DFT results

Crystal & Symmetry & Case & Theory & Remark & Result & expt. \\
\hline
hexagonal WSiC₂ & P6₃mc, hexagonal & - & PET-OMat-S (machine-learned potential) & - & bulk elastic modulus 216 GPa & - \\
cubic SnSi₇ & P-43m, cubic & neutral v_{Si} defect (next to 4 Si), 32-atom cell, Sn-rich growth conditions & MACE-MPA-0 (machine-learned potential) & - & ΔE_f 2.16 eV & - \\
monoclinic MgZnGe₂O₆ & C2/c, monoclinic & - & PBE+D3(BJ) & - & average electron effective mass 0.31 m0 & - \\
O1-nickel dioxide & P-3m1, trigonal & nanosheet, 4 monolayers & DFT-LDA & - & cleavage energy E_cl 0.31 J/m^2 & - \\
rhombohedral MgZn₃O₄ & R3m, rhombohedral & (11-20) surface, 4.8 Å thin film & DFT (PBEsol) & - & calculated E_gap 1.79 eV & MgZn3O4 (alloy, P63mc): band gap 3.83 eV (film, optical absorption) \\
β-zirconium monosilicide & - & neutral v_{Zr} defect, 24-atom cell, Zr-rich growth conditions & SevenNet-l3i5 (machine-learned potential) & - & ΔE_f 3.74 eV & - \\
orthorhombic titanium monosilicide & Cmmm, orthorhombic & (0 1 0) surface, 8.3 Å thin film & PW91 & doubtful: it includes the strain energy of another functional's geometry & surface energy γ 1.11 J/m^2 & - \\
rhombohedral Bi₂SeTe₂ & R3m, rhombohedral & nanosheet, 3 monolayers & rev-vdW-DF2 & doubtful & ionisation energy 5.88 eV & - \\
tetragonal HfZrSi₂O₈ & I-4m2, tetragonal & Ge_{Si} defect (site 1 of 2), on 1 of 6 sublattice sites & DFT (PBEsol) & - & energy of substitution 3.73 eV & - \\
triclinic Au₄Ag & P-1, triclinic & - & DFT (PBEsol) & - & density of electronic states g(E) within roughly 0.4 eV on either side of the Fermi level 0.273 states/eV per atom & - \\
zinc-blende CdTe & F-43m & (110) surface, 7.0 Å film & RPBE+D3 & - & ionisation energy 5.18 eV & ionisation energy 5.78 eV ((110) face) \\
tetragonal Ba₂SrSnHf₄O₁₂ & I4/mmm, tetragonal & - & DFT (PBEsol) & doubtful & direction-averaged hole mass m_h (harmonic mean) 1.312 m0 & - \\
monoclinic In₂Ga₂AlAs₅ & Cm, monoclinic & (0 1 0) surface, 8.2 Å thin film & SCAN & - & ionisation energy 5.20 eV & - \\
monoclinic ScAlN₂ & C2/m, monoclinic & neutral Al_{Sc} defect (site 1 of 2), 24-site supercell & DFT (PBEsol) & - & calculated largest spacing between adjacent energy levels near the Fermi level 1.003 eV; calculated energy separation between the highest filled and lowest empty states 1.003 eV & - \\
monoclinic InSb₂S₄Cl & C2/m, monoclinic & nanosheet, 1L & r2SCAN+D3(BJ) & - & ionisation energy 6.21 eV & - \\
orthorhombic Ru₂PAs & Pmn2₁, orthorhombic & (0 1 0) surface, 11.2 Å thin film & WC & - & WF 4.57 eV & - \\
orthorhombic ScInAlN₃ & Imm2, orthorhombic & (0 1 0) surface, 8.9 Å thin film & MACE-MPA-0 (machine-learned potential) & - & surface energy γ 0.85 J/m^2 & - \\
trigonal TaNbMoP₃ & P3m1, trigonal & at a (0001) biaxial strain of +1% & DFT (PBEsol) & - & unit-cell parameter a 3.294 Å; length of lattice vector c 9.727 Å & - \\
In & Im-3m & (001) surface, 5.6 Å film & r2SCAN meta-GGA & - & density of electronic states g(E) within roughly 0.2 eV on either side of the Fermi level 0.555 states/eV per atom & - \\
trigonal NbMoS₄ & P-3m1, trigonal & As_{S} defect (site 2 of 4), 4.17% As doping & r2SCAN+D3(BJ) & - & density of electronic states g(E) within roughly 0.4 eV on either side of the Fermi level 0.372 states/eV per atom & - \\
Ba2LaTaO6 & R-3 & neutral Li interstitial, 30-atom cell, from the pure elements & r2SCAN+rVV10 & doubtful: it includes the strain energy of another functional's geometry & ΔE_f 2.02 eV & - \\
VTaAs2Br2 & - & sheet & DFT (PBEsol) & - & density of electronic states g(E) within roughly 0.4 eV on either side of the Fermi level 0.670 states/eV per atom; spin polarization near E_F -9.28 %; maximum atom-resolved spin moment 0.683 μB & - \\
tetragonal RuIr & P4/mmm, tetragonal & - & DFT-LDA & - & volume 13.5 Å³ per atom & - \\
trigonal Ga₃AlN₄ & P3m1, trigonal & Si_{N} defect (site 1 of 4), on 1 of 16 sublattice sites & DFT-LDA & - & unit-cell parameter a 3.183 Å; length of lattice vector c 10.46 Å; ⟨d_NN⟩ (dopant site, 4-fold coordination) 2.221 Å; ΔV_atom/V_atom 5.322 % & - \\
CdIn2S4 & Ama2 & - & r2SCAN meta-GGA & - & unit-cell parameter a 8.076 Å; unit cell dimension b 8.087 Å; length of lattice vector c 11.26 Å & - \\
L11 CuNi & R-3m & (11-20) surface, 6.2 Å film & DFT (PBEsol) & - & density of electronic states g(E) within roughly 0.2 eV on either side of the Fermi level 1.248 states/eV per atom & - \\
rhombohedral chromium tribromide & R-3, rhombohedral & nanosheet, 2 monolayers & SCAN & - & E_vac − E_CBM 4.62 eV & - \\
monoclinic HfSnGeSi₃N₈ & Pm, monoclinic & - & DFT (PBEsol) & - & volume 12.8 Å³ per atom & - \\
monoclinic Zr₃TiPt₄Si₄ & Pm, monoclinic & Ni_{Pt} defect (site 4 of 4), on 1 of 8 sublattice sites & DFT (PBEsol) & - & energy of substitution 0.67 eV & - \\
orthorhombic titanium monoselenide & Pnma, orthorhombic & (0 0 1) surface, 9.3 Å thin film & DFT (PBEsol) & - & surface energy γ 1.28 J/m^2 & - \\
trigonal Mo₄SSe₇ & P3m1, trigonal & As_{Se} defect (site 3 of 7), on 1 of 21 sublattice sites & PBE+D3(BJ) & - & calculated largest spacing between adjacent energy levels near the Fermi level 0.383 eV; calculated energy separation between the highest filled and lowest empty states 0.000 eV & - \\
hexagonal La₃ScGe₃ & P-6m2, hexagonal & (11-20) surface, 7.0 Å thin film & vdW-DF2 & - & density of electronic states g(E) within roughly 0.2 eV on either side of the Fermi level 0.803 states/eV per atom & - \\